Computed values

| Crystal | Space group | Method | Calculated energy gap [eV] | lab value |
|---|---|---|---|---|
| TlPF6 | Pa-3 | r2SCAN+rVV10 | 6.75 | - |
| monoclinic Ni3Se4 | - | r2SCAN+rVV10 | 0.00 | band gap 0 eV (metallic, no gap) |
| ZnBeSe2 | R3m, No. 160 | HSE | 3.33 | - |
| Bi2SbAsO8 | P21, No. 4 | r2SCAN+rVV10 | 3.05 | - |